First-principles data

Within DFT (PBEsol), hexagonal Au₂AgSn in P6̄m2, #187 is found to have an enthalpy of formation of 0.00 eV/atom.
trigonal AuCuGe₂ in P3̄m1, #164 was studied in DFT (PBEsol), where its enthalpy of formation equals 0.00 eV/atom.
tetragonal Ti₂CuAl in P4/mmm, #123 was studied in DFT (PBEsol), where its enthalpy of formation equals -0.26 eV/atom.
zinc-blende HgSe in F4̄3m, #216 was studied in AM05, where its enthalpy of formation equals -0.24 eV/atom. Experiment gives HgSe (F-43m) a formation enthalpy of -59 kJ/mol (cubic).
Within DFT (r2SCAN), cubic MgCd₃O₄ in Pm3̄m, #221 (remark: doubtful: it includes the strain energy of another functional's geometry) is found to have an enthalpy of formation of -1.60 eV/atom.
tetragonal Al₃PN₂ in I4̄m2, #119 was studied in DFT (PBEsol), where its enthalpy of formation equals -0.96 eV/atom.
cubic NbVIr₆ in Fm3̄m, #225 was studied in DFT (PBE), where its enthalpy of formation equals -0.53 eV/atom.
Within DFT (r2SCAN), BeMoO4 in F-43m is found to have an enthalpy of formation of -2.40 eV/atom.
trigonal ZrSiC₂ in P3m1, #156 was studied in PET-MAD-S 1.6 (machine-learned potential), where its enthalpy of formation equals -0.13 eV/atom.
LuNi2Si2 in I4/mmm was studied in PET-OMat-S (machine-learned potential), where its enthalpy of formation equals -0.83 eV/atom.
NiAs-type TiAs in P63/mmc was studied in DFT-LDA, where its enthalpy of formation equals -1.02 eV/atom.
rhombohedral HfZrN₂ in R3m, #160 was studied in DFT (PBEsol), where its enthalpy of formation equals -1.53 eV/atom.
Within DFT (PBEsol), cubic Cs₃RbI₄ in Pm3̄m, #221 is found to have an enthalpy of formation of -1.68 eV/atom.
Within PET-MAD-S 1.6 (machine-learned potential), orthorhombic ZrHf₃C₄ in Pmmm, #47 is found to have an enthalpy of formation of -1.11 eV/atom.
Within DFT-LDA, half-Heusler HfNiSi is found to have an enthalpy of formation of -0.88 eV/atom.
rhombohedral MgZnSe₂ in R3m, #160 was studied in DFT-LDA, where its enthalpy of formation equals -0.93 eV/atom.
Within MACE-MPA-0 (machine-learned potential), RuCuNb2 in P4/mmm is found to have an enthalpy of formation of -0.03 eV/atom.
cubic InAl₃As₄ in P4̄3m, #215 was studied in PET-MAD-S 1.6 (machine-learned potential), where its enthalpy of formation equals -0.54 eV/atom.
trigonal SrAl₂Ga₂ in P3̄m1, #164 was studied in DFT (PBEsol), where its enthalpy of formation equals -0.18 eV/atom.
hexagonal La2O3 in P-3m1 was studied in DFT (r2SCAN) (remark: doubtful: it includes the strain energy of another functional's geometry), where its enthalpy of formation equals -3.75 eV/atom. When it is measured, the formation enthalpy is -3.71 eV/atom (298 K).
Within DFT (r2SCAN), A15 Nb₃Ga is found to have an enthalpy of formation of -0.24 eV/atom.
tetragonal GeSiO₄ in I4̄, #82 was studied in DFT (PBEsol), where its enthalpy of formation equals -2.28 eV/atom.
Within DFT (PBE), sperrylite (PtAs₂) (remark: doubtful: it includes the strain energy of another functional's geometry) is found to have an enthalpy of formation of -0.50 eV/atom. Experimentally, it has a formation enthalpy of -175.7 kJ/mol (powder, 298 K, torsion effusion decomposition pressures).
rhombohedral K₄ZnP₂ in R3̄m, #166 was studied in DFT (PBEsol), where its enthalpy of formation equals -0.38 eV/atom.